tetragonal ZnSnBi₂ (I4̄2d)
functional: r2SCAN meta-GGA
volume: 34.7 Å³/atom

orthorhombic In₂HfO₅ (Pnma)
functional: r2SCAN meta-GGA
energy of formation: -2.47 eV/atom

triclinic La₁₂Sn₅S₂₈ (P1)
functional: r²SCAN+rVV10
shear modulus: 26 GPa
Young's modulus: 69 GPa

(010) orthorhombic Sr₂NiGe₃ surface (Fmmm), NM calculation
functional: DFT (PBEsol)
work function: 1.90 eV

La2Si3O9 (P63/m)
functional: r2SCAN meta-GGA
energy of formation: -3.35 eV/atom

(112̄) monoclinic ZrTa₁₁Si₂₄ surface (C2)
functional: r2SCAN meta-GGA
surface energy: 2.04 J/m2

rhombohedral RbLi₆TaO₆ (R3̄m)
functional: r²SCAN+rVV10
bulk modulus: 105 GPa

(101̄) monoclinic Ti₃SnO₈ surface (P2)
functional: r²SCAN+rVV10
semilocal electron affinity: 5.77 eV
semilocal ionisation energy: 8.64 eV

(311) cubic Er₂MgTe₄ surface (Fd3̄m)
functional: r²SCAN+rVV10
surface energy: 0.67 J/m2

(110) ε-FeSi-type NiSi surface, NM calculation
functional: r2SCAN meta-GGA
work function: 4.83 eV
expt.: NiSi (Pnma): work function = 4.84 eV

rhombohedral RbNdO₂ (R3̄m)
functional: r2SCAN meta-GGA
remark: 4f moments left out
net moment: 0.00 μB/atom

Li2Co3NbO8 (P63mc)
functional: r²SCAN+rVV10
shear modulus: 82 GPa
Young's modulus: 215 GPa

triclinic Cu₂C₃Se₃ (P1̄)
functional: r2SCAN meta-GGA
net moment: 0.00 μB/atom

tetragonal Ba₃In₂O₆ (I4/mmm)
functional: r²SCAN+rVV10
shear modulus: 43 GPa
Young's modulus: 113 GPa

tetragonal ordered ZrSn₀.₁₂₅Ge₀.₈₇₅O₄ (I4̄)
functional: HSE06 hybrid DFT
net moment: 0.00 μB/atom

orthorhombic NaTa₃O₈ (Ibam)
functional: DD-r²SCANH with spin-orbit coupling
computed band gap: 4.83 eV

half-Heusler NiZnSb, N at an interstitial site
functional: r2SCAN meta-GGA
remark: with the framework broken
binding energy of one added N atom: -2.57 eV

orthorhombic ordered In₀.₅Ga₀.₅N (Pmc2₁)
functional: r2SCAN meta-GGA
density: 6.61 g/cm³
energy above competing phases: 33 meV/atom
cohesive energy: 4.05 eV/atom

Rb2TeSe4 (C2/m), (310) surface
functional: r²SCAN+rVV10
surface energy: 0.34 J/m2

ZrRh3B (Pm-3m), (210) surface
functional: r2SCAN meta-GGA
surface energy: 2.36 J/m2

orthorhombic KNaTe (Pnma)
functional: r²SCAN+rVV10
density: 3.16 g/cm³
energy above competing phases: -53 meV/atom
cohesive energy: 2.73 eV/atom

tetragonal TiRu₃Si₂ (P4/mmm)
functional: r2SCAN meta-GGA
computed band gap: 0.00 eV

CaBiMgTaO6 (Pc)
functional: HSE06 hybrid DFT
computed band gap: 4.37 eV

tetragonal PbO (P4/nmm)
functional: HSE06 hybrid DFT
computed least direct gap: 2.81 eV
computed band gap with spin-orbit coupling: 2.55 eV
density: 8.30 g/cm³
energy above competing phases: -172 meV/atom
expt.: smallest direct gap = 2.84 eV (300 K, optical absorption), band gap = 1.8 eV (tetragonal alpha-PbO (litharge), single crystal, reflectivity), density = 9.14 g/cm³ (litharge, tetragonal, specific gravity)